DFT results

Formula; Symmetry; System; Functional; Remark; Theoretical band gap [eV]; observed
N2NbZr; P-6m2; (11-20)-oriented surface, 6.1 Å film; r2SCAN; -; 0.00; -
CdS3Zn2; Cmc21; (100)-oriented surface, 11.9 Å film; PBE; -; 2.15; -
C3Ti2Zr; P-3m1; -; PBE; -; 0.00; -
GaB3SbP3; R3m; -; HSE06; doubtful: the step to a band edge, which was taken from another method's bands, may not hold here; 0.00; -
C2HfZr; Pmmn; (010)-oriented surface, 4.6 Å film; PBEsol; -; 0.00; -
Sc2O3; P-3m1; (0001) surface, 16.6 Å film; revPBE; -; 3.79; bulk Sc2O3 (cubic, Ia-3): band gap 6.0 eV
O'3-NaNiO2; C2/m; -; r2SCAN; doubtful: the gap is so narrow that the bands may be crossed or inverted; 0.13; -
AlGa2N3; Cmc21; -; HSE06@PBE; -; 4.01; AlGa2N3 (alloy, P63mc): band gap 4.09 eV (film, photoluminescence peak)
In2PSb; -; slab cut parallel to the (11-20) plane, about 9 Å thick ({110} on the underlying cubic axes), with Bi for the outermost Sb; HSE06; -; 1.36; -
AlB3N4; Pm; -; HSE06@PBE; -; 4.21; -
β-Si3N4; P63/m; -; HSE06@PBE; -; 5.71; Si3N4 (cubic spinel, Fd-3m): band gap 4.8 eV (powder, soft X-ray absorption and emission spectroscopy)
Cu2O; Pn-3m; (111) surface, 7.3 Å film; vdW-DF-cx; -; 0.62; bulk Cu2O (Pn-3m): band gap 2.2 eV (0 K)
SnGeSb2Te5; Cm; (010) surface, 6.1 Å film; HSE06; -; 0.77; -
Cd3Se2Te; Cmc21; -; GLLB-SC; -; 0.85; -
NbScSi4; Amm2; (010)-oriented surface, 7.3 Å film; LDA; -; 0.00; -
CMg2OSr; -; slab cut parallel to the (11-20) plane, about 8 Å thick (on the ordered crystal's own axes), with Ca for the outermost Sr; HSE06; doubtful: the step to a band edge, which was taken from another method's bands, may not hold here; 0.15; -
Ag2CdHgAs2S6; P1; -; r2SCAN; -; 1.64; -
CNNb2; R-3m; (11-20)-oriented surface, 7.8 Å film; PBEsol; -; 0.00; -
MoSi4W; I41/amd; (001)-oriented surface, 3.9 Å film; PBEsol; -; 0.00; -
GeO8Si3; P-4m2; -; PBE; -; 4.63; -
L12 cerium trialuminide; -; (111)-oriented surface, 5.0 Å film; PBEsol; -; 0.00; bulk CeAl3 (P63/mmc): band gap 0 eV (a metal, no gap)
NNbO; I41md; (100)-oriented surface, 7.8 Å film; HSE06@PBE; -; 2.91; NNbO (P21/c): band gap 2.3 eV (film, 40 nm, (100) face, absorption edge from transmittance and reflectance)
C2SiZr; P63mc; (10-10)-oriented surface, 14.2 Å film; HSE06@PBE; -; 0.69; -
LiBeAs; P4/nmm; (001) surface, 18.2 Å film; LDA; -; 1.03; -